According to DFT-r2SCAN, NaPbFe2O6 in Pc has a highest magnetic moment on any atom of 3.63 μ_B, a saturation magnetization of 0.78 T and a spin polarization ratio at the Fermi energy (absolute value) of 73 %.
According to DFT-r2SCAN, tetragonal PbVO₃ in P4/nmm (remark: the magnetic order is undecided) has a highest magnetic moment on any atom of 0.70 μ_B, a saturation magnetization of 0.00 T, a spin polarization ratio at the Fermi energy (absolute value) of 0.0 % and an energy gain of the FM state over the most stable alternative spin configuration of -3 meV per magnetic atom.
According to DFT-r2SCAN, NbMoFeB2 in Cmmm has a highest magnetic moment on any atom of 2.28 μ_B, a saturation magnetization of 0.00 T, a spin polarization ratio at the Fermi energy (absolute value) of 0.0 % and an energy gain of the FM state over the most stable alternative spin configuration of -34 meV per magnetic atom.
According to r2SCAN+rVV10, tetragonal Tl₂WCl₆ in I4/mmm has a highest magnetic moment on any atom of 1.15 μ_B, a saturation magnetization of 0.00 T and an energy gain of the FM state over the most stable alternative spin configuration of -14 meV per magnetic atom.
At the r2SCAN+rVV10 level, rhombohedral HgMnCl₄ in R3̄m shows a highest magnetic moment on any atom of 4.48 μ_B, a saturation magnetization of 0.40 T and an energy gain of the FM state over the most stable alternative spin configuration of 0.0 meV per magnetic atom.
According to DFT-r2SCAN, K3Fe2S4 in P1 has a highest magnetic moment on any atom of 3.37 μ_B, a saturation magnetization of 0.00 T and an energy gain of the FM state over the most stable alternative spin configuration of -185 meV per magnetic atom.
According to DFT-r2SCAN, orthorhombic EuTc₅H₄ in Cmmm has a highest magnetic moment on any atom of 6.50 μ_B, a saturation magnetization of 0.60 T, a spin polarization ratio at the Fermi energy (absolute value) of 15 % and an energy gain of the FM state over the most stable alternative spin configuration of 12 meV per magnetic atom.
At the DFT-r2SCAN level, tetragonal ThCo₂Ga₂ in I4/mmm shows a highest magnetic moment on any atom of 1.33 μ_B, a saturation magnetization of 0.00 T, a spin polarization ratio at the Fermi energy (absolute value) of 0.0 % and an energy gain of the FM state over the most stable alternative spin configuration of -76 meV per magnetic atom.
According to r2SCAN+rVV10, rhombohedral MnSiTe₃ in R3̄ has a highest magnetic moment on any atom of 4.16 μ_B, a saturation magnetization of 0.33 T, a spin polarization ratio at the Fermi energy (absolute value) of 100 % and an energy gain of the FM state over the most stable alternative spin configuration of 51 meV per magnetic atom.
At the DFT-r2SCAN level, monoclinic Cu₂NiO₃ in C2/m shows a highest magnetic moment on any atom of 1.55 μ_B, a saturation magnetization of 0.00 T and an energy gain of the FM state over the most stable alternative spin configuration of -39 meV per magnetic atom.
According to DFT-r2SCAN, tetragonal Eu₂IrH₅ in I4mm has a highest magnetic moment on any atom of 6.75 μ_B, a saturation magnetization of 1.55 T and an energy gain of the FM state over the most stable alternative spin configuration of 9 meV per magnetic atom.
According to r2SCAN+U, orthorhombic RbKMnFe₄O₉ in Cmcm has a highest magnetic moment on any atom of 3.97 μ_B, a saturation magnetization of 0.00 T and an energy gain of the FM state over the most stable alternative spin configuration of -182 meV per magnetic atom.
At the DFT-r2SCAN level, tetragonal La₂Bi in I4/mmm shows a highest magnetic moment on any atom of 0.28 μ_B, a saturation magnetization of 0.11 T and a spin polarization ratio at the Fermi energy (absolute value) of 14 %.
According to r2SCAN+U, tetragonal MnTeO₄ in I4₁md (remark: the magnetic order is undecided) has a highest magnetic moment on any atom of 3.86 μ_B, a saturation magnetization of 0.76 T, a spin polarization ratio at the Fermi energy (absolute value) of 41 % and an energy gain of the FM state over the most stable alternative spin configuration of 4 meV per magnetic atom.
According to DFT-r2SCAN, Ru3B2 in P63/mmc has a highest magnetic moment on any atom of 0.10 μ_B, a saturation magnetization of 0.05 T, a spin polarization ratio at the Fermi energy (absolute value) of 9 % and an energy gain of the FM state over the most stable alternative spin configuration of 0.6 meV per magnetic atom.
At the DFT-r2SCAN level, CsNiCrF6 in Imma shows a highest magnetic moment on any atom of 2.38 μ_B, a saturation magnetization of 0.00 T and an energy gain of the FM state over the most stable alternative spin configuration of -9 meV per magnetic atom.
When Sr2CuO2Cl2 (I4/mmm) is measured, the ordered moment is 0.34 μB (for Cu, neutron scattering). At the DFT-r2SCAN level, tetragonal strontium copper oxychloride (Sr₂CuO₂Cl₂) in I4/mmm shows a highest magnetic moment on any atom of 0.50 μ_B, a saturation magnetization of 0.00 T and an energy gain of the FM state over the most stable alternative spin configuration of -78 meV per magnetic atom.
At the r2SCAN+rVV10 level, trigonal Co₂CrO₆ in P3̄1m (remark: the magnetic order is undecided) shows a highest magnetic moment on any atom of 1.55 μ_B, a saturation magnetization of 0.00 T, a spin polarization ratio at the Fermi energy (absolute value) of 100 % and an energy gain of the FM state over the most stable alternative spin configuration of 3 meV per magnetic atom.
According to DFT-r2SCAN, orthorhombic La₄Cu₃MoO₁₂ in Pmmn has a highest magnetic moment on any atom of 0.56 μ_B and a saturation magnetization of 0.00 T.
At the DFT-r2SCAN level, tetragonal GdZnSi in I4₁md shows a highest magnetic moment on any atom of 7.17 μ_B, a saturation magnetization of 0.00 T, a spin polarization ratio at the Fermi energy (absolute value) of 0.0 % and an energy gain of the FM state over the most stable alternative spin configuration of -2 meV per magnetic atom.
Experimentally, MnWO4 (wolframite, monoclinic P2/c) has an ordered moment of 4.5 μB (for Mn, 9 K, neutron diffraction). At the DFT-HSE06 level, cubic manganese tungstate (MnWO₄) in F4̄3m shows a highest magnetic moment on any atom of 4.06 μ_B, a saturation magnetization of 0.00 T and an energy gain of the FM state over the most stable alternative spin configuration of -8 meV per magnetic atom.
According to DFT-r2SCAN, CuCrSe2 in P63mc (remark: the magnetic order is undecided) has a highest magnetic moment on any atom of 2.95 μ_B, a saturation magnetization of 0.46 T and an energy gain of the FM state over the most stable alternative spin configuration of 1 meV per magnetic atom.
According to DFT-r2SCAN, rhombohedral Fe₂Co₃ in R3̄m has a highest magnetic moment on any atom of 2.98 μ_B, a saturation magnetization of 2.34 T, a spin polarization ratio at the Fermi energy (absolute value) of 48 % and an energy gain of the FM state over the most stable alternative spin configuration of 194 meV per magnetic atom.
At the r2SCAN+U level, monoclinic PbNiPdF₆ in Pc shows a highest magnetic moment on any atom of 1.70 μ_B and a saturation magnetization of 0.00 T.
At the r2SCAN+U level, monoclinic Ag₃NiF₆ in P2₁/c shows a highest magnetic moment on any atom of 1.68 μ_B, a saturation magnetization of 0.09 T and an energy gain of the FM state over the most stable alternative spin configuration of 2 meV per magnetic atom.
At the DFT-PBE level, orthorhombic CaFeRh₂B₂ in Cmmm shows a highest magnetic moment on any atom of 0.96 μ_B, a saturation magnetization of 0.00 T, a spin polarization ratio at the Fermi energy (absolute value) of 0.0 % and an energy gain of the FM state over the most stable alternative spin configuration of -13 meV per magnetic atom.
According to r2SCAN+U, Ba2CrOsO6 in P-3m1 has a highest magnetic moment on any atom of 2.18 μ_B, a saturation magnetization of 0.00 T and an energy gain of the FM state over the most stable alternative spin configuration of -195 meV per magnetic atom.
In the lab, FeNi3 (Pm-3m) shows an ordered moment of 3.1 μB (single crystal, for Fe, 300 K, atomically ordered, neutron scattering) and a saturation magnetisation of 1.265 T (Cu3Au (L1_2) type, ordered, 298 K). At the DFT-PBE level, L12 FeNi₃ in Pm3̄m shows a highest magnetic moment on any atom of 2.91 μ_B, a saturation magnetization of 1.27 T, a spin polarization ratio at the Fermi energy (absolute value) of 60 % and an energy gain of the FM state over the most stable alternative spin configuration of 59 meV per magnetic atom.
At the DFT-PBE level, Mn4Pt3Sb4 in P-43m shows a highest magnetic moment on any atom of 3.82 μ_B, a saturation magnetization of 0.81 T, a spin polarization ratio at the Fermi energy (absolute value) of 42 % and an energy gain of the FM state over the most stable alternative spin configuration of 89 meV per magnetic atom.
According to DFT-r2SCAN, delta-TiH2 in Fm-3m (remark: the magnetic order is undecided) has a highest magnetic moment on any atom of 0.16 μ_B, a saturation magnetization of 0.14 T, a spin polarization ratio at the Fermi energy (absolute value) of 13 % and an energy gain of the FM state over the most stable alternative spin configuration of 2 meV per magnetic atom.
According to DFT-r2SCAN, MoPt2-type VPt₂ has a highest magnetic moment on any atom of 1.10 μ_B, a saturation magnetization of 0.00 T, a spin polarization ratio at the Fermi energy (absolute value) of 0.0 % and an energy gain of the FM state over the most stable alternative spin configuration of -49 meV per magnetic atom.
At the DFT-r2SCAN level, tetragonal CeIrIn₅ in P4/mmm shows a highest magnetic moment on any atom of 0.95 μ_B, a saturation magnetization of 0.00 T, a spin polarization ratio at the Fermi energy (absolute value) of 0.0 % and an energy gain of the FM state over the most stable alternative spin configuration of -10 meV per magnetic atom.